Task: estimate the PET-OMAD-S (machine-learned potential) result for CsCl-type AuSc.
Answer: volume 19 Å³/atom
Experimentally, AuSc (Pm-3m) has a volume of 19.14 Å³/atom (diffraction).

Task: estimate the PBEsol result for L12 Pt3Ti.
Answer: volume 15 Å³/atom
As measured, it has a volume of 14.80 Å³/atom (diffraction).

Q: What does r2SCAN give for orthorhombic Pb2CdPd3Y3 [Amm2]?
A: The volume is 22 Å³/atom.

Task: estimate the HSE06 result for hexagonal InScS2 [P6_3/mmc] (-1% biaxial strain in the (10-10) plane).
Answer: volume 22 Å³/atom

Q: What does PBEsol give for cubic GaCu3 [Pm-3m]?
A: The volume is 12 Å³/atom.

Task: estimate the PBEsol result for monoclinic K3BSb2 [C2/c].
Answer: volume 36 Å³/atom

Q: What does PET-OMat-S (machine-learned potential) give for RuAgP [F-43m]?
A: The volume is 16 Å³/atom.

Q: What does PBEsol give for rhombohedral InKO2 [R-3m]?
A: The volume is 17 Å³/atom.